Computed values

LDA predicts that Cd3SiTe in Pmmm, orthorhombic has a volume of 23.6 Å³/atom.
LDA predicts that Si3Ge2Sn in P3m1, trigonal ((0001)-plane biaxial strain: +1.2%) has a volume of 22.8 Å³/atom.
SevenNet-0 (machine-learned potential) predicts that GaY2AsN4 in P3m1, trigonal (at p = 3 GPa) has a volume of 15.2 Å³/atom.
PET-MAD-S 1.6 (machine-learned potential) gives Mg6S5Se in P3m1 a volume of 23.3 Å³/atom.
r2SCAN+D3(BJ) predicts that SnSiO4 in P-6m2, hexagonal has a volume of 22.1 Å³/atom.
SevenNet-0+D3(BJ) (machine-learned potential) gives GeSi2N4 in Pm (-0.8% uniaxial strain along [001]) a volume of 11.0 Å³/atom.
LAK gives Ga5P4As in I-4m2, tetragonal a volume of 21.6 Å³/atom.
GFN1-xTB (tight binding) predicts that Ti2CN in Pmmm, orthorhombic (Pmmm-type ordering) has a volume of 9.5 Å³/atom.
PBE+D3(BJ) gives hexagonal potassium antimonide a volume of 42.1 Å³/atom. Experimentally, it has a volume of 42.02 Å³/atom (diffraction).
GGA-PBEsol gives Hf3Si3N8 in Pm, monoclinic a volume of 13.0 Å³/atom.
GGA-PBE gives Tm2Fe12Co5 in R-3m a volume of 13.2 Å³/atom.
GGA-PBEsol gives GaInAs2 in P3m1, trigonal ((0001)-plane biaxial strain: -1.6%) a volume of 24.8 Å³/atom.
LDA gives CrWGe2Si2 in Amm2, orthorhombic ((100)-plane biaxial strain: +2%) a volume of 13.6 Å³/atom.
GGA-PBE gives GaIn2NSb2 in P3m1, trigonal a volume of 27.3 Å³/atom.
GGA-PBE predicts that PtFe5 in P-3m1, trigonal has a volume of 12.8 Å³/atom.
PET-OMAD-S (machine-learned potential) gives zincblende magnesium sulfide a volume of 22.5 Å³/atom. Measurements on MgS (Fm-3m) find a volume of 17.61 Å³/atom (diffraction).